Simulation summary

| Formula | Symmetry | Case | Theory | Remark | Result | experiment |
|---|---|---|---|---|---|---|
| SnInCu2Sb2 | R3m | - | PET-OMat-S (machine-learned potential) | doubtful: it relaxed to a cell whose proportions differ from the given one's by over 8% | elastic constant C44 16.97 GPa; Poisson's ratio (Hill average) 0.421; longitudinal speed of sound in a polycrystal 3.295 km/s; transverse speed of sound in a polycrystal 1.217 km/s; elastic Debye temperature 144.7 K | - |
| YIn2Sc3N6 | P-3m1 | - | r2SCAN+rVV10 | - | mean electron mass 0.52 m_e | - |
| TiAg2Rb2Se4 | C222 | - | PBEsol | - | hole mass (harmonic mean over directions) 0.690 m_e; shear modulus (Hill average) 13.16 GPa; Young's modulus (Hill average) 33.70 GPa; Poisson's ratio (Hill average) 0.280; longitudinal speed of sound in a polycrystal 2.941 km/s | - |
| Hg3Se2Te | P3m1 | on the lattice of Cd3Se2Te | PBEsol | without LO-TO splitting | top optical phonon 177 cm-1 | - |
| cadmium thioaluminate (CdAl2S4) | R-3m | - | evGW0@r2SCAN | - | calculated smallest direct gap 3.137 eV | CdAl2S4 (tetragonal, I-4): band gap = 4.2 eV (approximate) |
| Cd2Pb4Se3S3 | C2 | - | TASK | - | hole mass (harmonic mean over directions) 0.355 m_e | - |
| sodium yttrium sulfide (NaYS2) | R-3m | - | PBEsol | - | lowest optical phonon at the zone centre (negative if imaginary) 127.8 cm⁻¹; mean electronic relative permittivity 5.380; long-wavelength refractive index (mean over directions) 2.320; birefringence (extraordinary less ordinary index) -0.310 | - |
| Ag2RhTi | I4/mmm | at a pressure of 4.5 GPa | r2SCAN-L | - | volume 15.5 Å³/atom | - |
| PtLiCsF6 | P312 | - | PET-OMAD-S (machine-learned potential) | - | elastic constant C44 11.63 GPa; Poisson's ratio (Hill average) 0.315; longitudinal speed of sound in a polycrystal 2.859 km/s; transverse speed of sound in a polycrystal 1.485 km/s; elastic Debye temperature 189.7 K | - |
| Al3InSb2As2 | Cm | biaxially strained by +0.8% in the (010) plane | PBEsol | - | volume 27.4 Å³/atom | - |
| VCuMgO4 | Cmcm | - | DD-r2SCANH | - | calculated band gap 2.92 eV | - |
| Sn3Ge2Si | I-4m2 | - | HSE06 | - | lowest optical phonon at the zone centre (negative if imaginary) 58.28 cm⁻¹ | - |
| Bi2RbNaTe4 | C2 | - | SevenNet-0 (machine-learned potential) | without LO-TO splitting | top optical phonon 118 cm-1 | - |
| In7PAs6 | R3m | -1% uniaxial strain parallel to [11-20] | SevenNet-0+D3(BJ) (machine-learned potential) | - | lowest optical phonon at the zone centre (negative if imaginary) 21.67 cm⁻¹ | - |
| HfSiC2 | Pmn2_1 | - | optB88-vdW | doubtful: it includes the strain energy of another functional's geometry | energy of formation -0.30 eV/atom | - |
| potassium metaborate (KBO2) | C2/m | - | PBEsol | - | mean electronic relative permittivity 2.505; long-wavelength refractive index (mean over directions) 1.583 | KBO2 (R-3c): refractive index = 1.45 (at 589 nm, least principal value) |
| Ba3PtO4 | I4/mmm | - | r²SCAN | - | lowest optical phonon at the zone centre (negative if imaginary) 22.55 cm⁻¹; mean electronic relative permittivity 5.021; long-wavelength refractive index (mean over directions) 2.241; birefringence (extraordinary less ordinary index) -0.208 | - |
| AlFeMnW | F-43m | - | RPA@PBEsol | doubtful: it includes the strain energy of another functional's geometry | energy of formation -0.20 eV/atom | - |
| gallium(III) telluride (Ga2Te3) | I4_1md | biaxially strained by +1.5% in the (001) plane | HISS | - | calculated band gap 1.98 eV | unstrained Ga2Te3 (F-43m): band gap = 1.1 eV (298 K) |
| La6MoO12 | R-3 | +1.5% biaxial strain in the (10-10) plane | r²SCAN | - | volume 16.3 Å³/atom | - |
| silicon tetrabromide (SiBr4) | I-42m | at a pressure of 4 GPa | HSE06+D3 | - | change in volume -28.03 % | - |
| Lu3MgO | Pm-3m | - | HSE06 | - | bulk modulus 76 GPa | - |
| PtRh2 | P-3m1 | - | OFR2 | - | density of states within about 0.2 eV of the Fermi level 1.565 states/eV per atom; mean Fermi velocity 4.045 10⁵ m/s | - |
| Al3Mo | P6_3/mmc | - | PET-OMat-S (machine-learned potential) | - | volume 15.4 Å³/atom | Al3Mo (Cm): volume = 15.11 Å³/atom (diffraction) |
| CuCaSb | P6_3/mmc | - | HISS | doubtful | calculated band gap 0.57 eV | - |
| ScRhAu4 | C2/m | - | PET-OMAD-S (machine-learned potential) | - | lowest optical phonon at the zone centre (negative if imaginary) 55.25 cm⁻¹ | - |
| InAl3Si2S2 | C2 | - | r²SCAN | - | mean electron mass 0.42 m_e | - |
| H2AlI5 | P1 | - | PET-OMat-S+D3(BJ) (machine-learned potential) | - | energy of formation -0.58 eV/atom | - |
| Cu2LuLaO2Se2 | P4mm | -2.4% uniaxial strain parallel to [100] | r2SCAN+D4 | - | calculated smallest direct gap 1.524 eV | - |
| PbLi2 | Cmcm | - | PBEsol | - | density of states within about 0.2 eV of the Fermi level 0.276 states/eV per atom | - |
| Y2HfTi3Ir4 | C222 | +1.6% uniaxial strain along [100] | r2SCAN+SOC | - | density of states within about 0.2 eV of the Fermi level 0.885 states/eV per atom; energy relative to the unstrained cell 1.980 meV/atom; uniaxial stress, positive in tension 2.116 GPa | - |
| Zn4BeS5 | R3m | - | PBEsol | - | energy of formation -0.86 eV/atom | - |